DFT results

Task: estimate the r2SCAN result for La2O3 in Pnma (-1% biaxial strain in the (100) plane).
Answer: V/N 15.6 Å^3/atom
In the lab, unstrained La2O3 (Ia-3) shows a volume of 18.62 Å³/atom (diffraction).